Calculated properties

formula	symmetry	system	theory	remark	cell volume per atom [Å³ per atom]	experiment
plumbous oxide (PbO)	Imm2, no. 44	-0.8% (001) biaxial strain	r2SCAN	-	20	unstrained PbO (P4/nmm): volume 19.65 Å³/atom (30 K, diffraction)
SnGe₂Se₆	C2/m, no. 12	-	r²SCAN+rVV10	doubtful: it relaxed to a cell whose proportions differ from the given one's by over 8%	25	-
HfMgN₂	R3̄m, no. 166	-	HSE06	-	11	-
WHf	Fd3̄m, no. 227	-	LDA	-	17	-